HSE06+D3(BJ) predicts that α-arsenic telluride in C2/m has a calculated largest energy gap near the Fermi level of 0.816 eV and a calculated energy of the lowest unoccupied state relative to the highest occupied state of 0.816 eV. In the lab, it shows a band gap of 1.0 eV (298 K).
M08-SO gives SrY2F8 in C2 a calculated largest energy gap near the Fermi level of 12.02 eV and a calculated energy of the lowest unoccupied state relative to the highest occupied state of 12.02 eV.
HSE06 predicts that a neutral Rb interstitial in Rb2PdH6 in Fm-3m (36-atom cell) has a calculated largest energy gap near the Fermi level of 4.035 eV and a calculated energy of the lowest unoccupied state relative to the highest occupied state of 0.000 eV.
HSE06 gives Sn3Ge6Si14P in P1 (intermediate pair) a calculated largest energy gap near the Fermi level of 0.686 eV and a calculated energy of the lowest unoccupied state relative to the highest occupied state of 0.000 eV.
M06-2X gives a neutral S vacancy (2-fold site) in CuSnAsS4 in Imma (28-atom cell) a calculated largest energy gap near the Fermi level of 2.574 eV and a calculated energy of the lowest unoccupied state relative to the highest occupied state of 2.574 eV.
PBE0@PBE gives SnPtS4 in P3m1 a calculated largest energy gap near the Fermi level of 2.056 eV and a calculated energy of the lowest unoccupied state relative to the highest occupied state of 2.056 eV.
r2SCAN predicts that a boron dopant on a gallium site in In3GaP4 in P-4m2 (1/4 substitution) has a calculated largest energy gap near the Fermi level of 1.004 eV and a calculated energy of the lowest unoccupied state relative to the highest occupied state of 1.004 eV. When In0.75Ga0.25P (P63mc) is measured, the band gap is 1.6 eV (nanostructure, 10 K, photoluminescence assigned to band-to-band emission).
HSE06 gives GaAl2P2As in I-4m2 a calculated largest energy gap near the Fermi level of 2.218 eV and a calculated energy of the lowest unoccupied state relative to the highest occupied state of 2.218 eV.
LDA gives a silicon dopant on a phosphorus site (next to 1 Al and 3 Ga) in Ga6AlP2As5 in Cm (1/6 substitution) a calculated largest energy gap near the Fermi level of 0.890 eV and a calculated energy of the lowest unoccupied state relative to the highest occupied state of 0.000 eV.
HSE06 gives a lithium dopant on a silicon site in stishovite (silica) (1/8 substitution) a calculated largest energy gap near the Fermi level of 5.899 eV, a calculated energy of the lowest unoccupied state relative to the highest occupied state of 0.000 eV, a M_tot per cell of 3 μ_B and a largest single-site spin moment (m_max) of 0.362 μ_B. Experimentally, undoped SiO2 (P42/mnm) has an optical gap of 8.75 eV (single crystal, 290 K, optical absorption threshold).
HSE06 gives aluminum arsenide (AlAs) in P4_2/mnm a calculated largest energy gap near the Fermi level of 2.074 eV and a calculated energy of the lowest unoccupied state relative to the highest occupied state of 2.074 eV. As measured, AlAs (zinc blende, F-43m) has a band gap of 2.15 eV (300 K, indirect).
HSE06 predicts that Ba3HfTi2O9 in P-3m1 has a calculated largest energy gap near the Fermi level of 3.652 eV and a calculated energy of the lowest unoccupied state relative to the highest occupied state of 3.652 eV.